Task: estimate the r2SCAN+rVV10 result for Rb3KTh2Se6 in C2/m, monoclinic.
Answer: V/N 33.9 A^3/atom

Task: estimate the r2SCAN+rVV10 result for CH8CuN2O5P2 in C2/c, monoclinic.
Answer: V/N 9.3 A^3/atom
As measured, it has a volume of 10.03 Å³/atom (293 K, diffraction).

Q: What does r2SCAN+U+rVV10 give for FeBrCl5 in C2, monoclinic?
A: The V/N is 26.8 A^3/atom.

Task: estimate the r2SCAN result for TiNi4Cu3 in I4/mmm, tetragonal.
Answer: V/N 11.3 A^3/atom

Task: estimate the r2SCAN result for Ca2Rh6B in Fm-3m, cubic.
Answer: V/N 15.0 A^3/atom

Q: What does r2SCAN give for Zr3Au4Ga2 in C2/m, monoclinic?
A: The V/N is 18.2 A^3/atom.

Task: estimate the r2SCAN result for UPdGa5 in P4/mmm, tetragonal.
Answer: V/N 18.4 A^3/atom

Task: estimate the r2SCAN+rVV10 result for KSeBr3 in P2_1/m, monoclinic.
Answer: V/N 31.7 A^3/atom

Task: estimate the r2SCAN result for TlCr5Se8 in C2/m.
Answer: V/N 21.7 A^3/atom
Measurements on it find a volume of 20.76 Å³/atom (diffraction).

Task: estimate the r2SCAN+rVV10 result for K2TeAt4 in I4/mmm, tetragonal.
Answer: V/N 45.7 A^3/atom

Q: What does r2SCAN+rVV10 give for HoInSnCl6 in P312, trigonal?
A: The V/N is 31.5 A^3/atom.

Q: What does r2SCAN give for YMgCo in Cmcm, orthorhombic?
A: The V/N is 22.0 A^3/atom.

Q: What does r2SCAN+U+rVV10 give for CaMn5I12 in C2/m, monoclinic?
A: The V/N is 35.0 A^3/atom.

Task: estimate the r2SCAN+rVV10 result for C10H10N2O8 in P-1, triclinic.
Answer: V/N 8.8 A^3/atom

Q: What does r2SCAN give for AgTeO3 in P21/c?
A: The V/N is 13.8 A^3/atom.

Task: estimate the r2SCAN+rVV10 result for K2CaCeTe4 in P2/m, monoclinic.
Answer: V/N 36.2 A^3/atom

Task: estimate the r2SCAN result for Nb3RuPt2 in Pmma.
Answer: V/N 16.1 A^3/atom

Q: What does r2SCAN give for LiIrPbH6 in F-43m, cubic?
A: The V/N is 10.8 A^3/atom.

Task: estimate the r2SCAN+rVV10 result for Mg(BF4)3 in P6_3/m, hexagonal.
Answer: V/N 11.4 A^3/atom

Task: estimate the r2SCAN result for Ti8Ga2C3N3 in P-3m1, trigonal.
Answer: V/N 11.5 A^3/atom

Q: What does r2SCAN give for HfZr3Ru4 in Pmmm?
A: The V/N is 17.2 A^3/atom.

Q: What does r2SCAN give for Ba6Mg5Zn in Cmmm, orthorhombic?
A: The V/N is 40.5 A^3/atom.

Q: What does r2SCAN give for Hg2(HF2)F3 in Cmcm?
A: The V/N is 17.9 A^3/atom.

Task: estimate the r2SCAN+rVV10 result for Au4GaBi5 in C2/m, monoclinic.
Answer: V/N 25.3 A^3/atom